Computed values

NbTeSe [Pmma, #51]
functional: PET-OMat, harmonic (on a structure that the potential relaxed and DFT didn't)
lowest zone-center optical phonon frequency (MLIP, imaginary shown as negative): 21 cm^-1
highest zone-centre mode wavenumber from an ML force field neglecting LO/TO splitting: 273 cm^-1
minimum phonon frequency over cell-doubling q-points with a machine-learned interatomic potential (negative values denote imaginary frequencies): 15 cm^-1
most negative phonon frequency (MLIP, 0 if no imaginary modes): 0 cm^-1
phonon ω$_{max}$ (MLIP): 273 cm^-1
mean phonon frequency ⟨ω⟩ (MLIP): 143 cm^-1

Li$_2$Se [P6$_3$mc, #186]
functional: r²SCAN
atomic volume: 18 Å³/atom
observed: Li2Se (Fm-3m): volume 18.05 Å³/atom (diffraction)

TeSe5 [C2]
functional: optB86b-vdW
ρ$_{calc}$: 5.47 g cm⁻³
formation energy ΔE$_{cp}$ relative to the most competing phases: 4 meV per atom

BeRe$_3$Ta$_3$Si$_2$ [P$\bar{6}$2m, #189]
functional: r²SCAN
modulus of elasticity in shear: 163.2 GPa
Young's modulus: 409 GPa

In$_7$Ni$_{14}$Co [C2/m, #12]
functional: GGA-PBEsol
net spin moment: 0.0 Bohr magnetons per atom

VMn$_2$Br$_6$ [P2/m, #10]
functional: r2SCAN+rVV10
calculated E$_g$ (direct): 1.69 eV

Cr$_2$RbSbSe$_2$ [P$\bar{6}$m2, #187]
functional: r2SCAN+rVV10
formation energy per atom: -0.7 eV/atom

Pt$_3$FeV$_2$ [C2/m, #12]
functional: r²SCAN
ρ$_{calc}$: 14.47 g cm⁻³
formation energy ΔE$_{cp}$ relative to the most competing phases: 29 meV per atom
cohesive energy (E$_{coh}$): 5.74 eV/atom
N(E$_F$): 0.68 per eV per atom

KLaO2 [P63/mmc]
functional: GGA-PBE
atomic volume: 19 Å³/atom
observed: KLaO2 (R-3m): volume 18.49 Å³/atom (diffraction)

ReBiO$_4$ [Cmcm, #63]
functional: r²SCAN
atomic volume: 13 Å³/atom
observed: volume 13.20 Å³/atom (diffraction)

VAl$_2$BeO$_6$ [P$\bar{1}$, #2]
functional: r2SCAN+U
ρ$_{calc}$: 3.83 g cm⁻³
formation energy ΔE$_{cp}$ relative to the most competing phases: 73 meV per atom

V$_4$TaTi [F$\bar{4}$3m, #216]
functional: GGA-PBE
formation energy per atom: 0.0 eV/atom

CeRe3B2 [P6/mmm]
functional: r²SCAN
formation energy per atom: -0.2 eV/atom

Hg$_2$BaF$_6$ [P$\bar{6}$, #174]
functional: r²SCAN
ρ$_{calc}$: 8.48 g cm⁻³
formation energy ΔE$_{cp}$ relative to the most competing phases: 43 meV per atom
cohesive energy (E$_{coh}$): 3.34 eV/atom

MnSe$_2$O$_6$ [P2$_1$/c, #14]
functional: r2SCAN+U+rVV10
net spin moment: 0.3 Bohr magnetons per atom

PrNaSe$_2$ [R$\bar{3}$m, #166]
functional: GW (G0W0 from r2SCAN)
remark: 4f levels left out
calculated E$_{gap}$: 3.3 eV